First-principles data

wurtzite AlAs (space group P63mc), -1.2% uniaxial strain along [0001] / HSE06 / calculated band gap: 2.39 eV; vs experiment: unstrained AlAs (phase not stated): band gap 2.23 eV (indirect, Gamma-X)
GaAlN2 (space group R3m), at 6 GPa / GW (G0W0@r2SCAN) / calculated band gap: 4.62 eV
TiRhPdAg (space group Pmmm, orthorhombic), lattice parameters set to ZrRhPdAg values / HSE06 / calculated band gap: 0.00 eV
FrBrCl (space group C2/m, monoclinic) / DD-r2SCANH / calculated band gap: 4.63 eV
Mg2HgO3 (space group C2/m, monoclinic) / r2SCAN / calculated band gap: 2.13 eV
Cd3Mg2SeTe4 (space group I-4m2), at 4 GPa / AM05 / calculated band gap: 1.30 eV
Sn3GeO8 (space group C2/m) / r2SCAN+rVV10 / calculated band gap: 1.82 eV
Ba3La (space group Pmm2) / HSE06 / calculated band gap: 0.00 eV
Ca2HgZnSe4 (space group R3m, rhombohedral), lattice parameters set to Ca2HgZnS4 values / LDA / calculated band gap: 1.05 eV
lithium thiogallate (space group P-4m2, tetragonal) / PBEsol+D3(BJ) / calculated band gap: 2.10 eV; vs experiment: LiGaS2 (orthorhombic Pna21): band gap 4.15 eV (single crystal, optical absorption)
15R-zinc sulfide / HSE06 / calculated band gap: 3.45 eV; vs experiment: ZnS (phase not stated): band gap 3.66 eV (300 K)
TeSe3O8 (space group C2, monoclinic) / PBEsol / calculated band gap: 2.72 eV
HfRh2Al (space group Fm-3m) / OFR2 / calculated band gap: 0.00 eV
CN2OS2 (space group P2_12_12_1, orthorhombic) / DD-r2SCANH / calculated band gap: 4.75 eV
V2WSi6 (space group C222, orthorhombic) / rSCAN / calculated band gap: 0.00 eV
Sr5Mg3Ge4 (space group P-43m, cubic) / B3LYP / calculated band gap: 1.43 eV
MnCu8 (space group I4/mmm, tetragonal) / r2SCAN+rVV10 (remark: not the ground state) / calculated band gap: 0.00 eV
reidite-type hafnium silicate, +2.4% (110) biaxial strain, out-of-plane dimension fixed / HSE12s / calculated band gap: 6.73 eV; vs experiment: unstrained HfSiO4 (amorphous): band gap 6.0 eV
InAl3AsSb3 (space group R3m, rhombohedral) / HSE06 / calculated band gap: 0.40 eV
PrIrPt (space group Imma, orthorhombic) / HSE06 / calculated band gap: 0.00 eV
antifluorite Li2Te (space group Fm-3m), -1% biaxial strain in the (001) plane / HSE06 / calculated band gap: 3.12 eV
Ag5Cu (space group P-3m1, trigonal) / r2SCAN+SOC / calculated band gap: 0.00 eV
CsLi2SbBr6 (space group R-3, rhombohedral) / HSE06 / calculated band gap: 3.70 eV
CaOsPtSi2 (space group I-4m2, tetragonal) / r2SCAN / calculated band gap: 0.00 eV
HfCu4Zn (space group F-43m) / HISS+SOC / calculated band gap: 0.00 eV
FrKBrCl (space group P2/m) / HSE06 / calculated band gap: 5.33 eV
Al3GaO4 (space group P1, triclinic), under uniaxial strain of -1.2% in the [001] direction / HSE06 / calculated band gap: 3.42 eV
RuIn3 (space group P4_2/mnm, tetragonal), (110)-plane biaxial strain: -1.2% / r2SCAN / calculated band gap: 0.32 eV
wolframite-type nickel molybdate / HSE06 (remark: not the ground state) / calculated band gap: 3.10 eV; vs experiment: band gap 1.7 eV (polycrystal, 295 K, optical reflectance edge)
Bi2O2Se (space group I4/mmm), +4.5% shear strain between [001] and [110] / GLLB-SC / calculated band gap: 1.70 eV
ScAu2AgGa2 (space group P-3m1), on the lattice of YAu2AgGa2 / r2SCAN+D3(BJ)+SOC / calculated band gap: 0.00 eV
Sn2Si3 (space group C2/m) / HSE06 / calculated band gap: 0.71 eV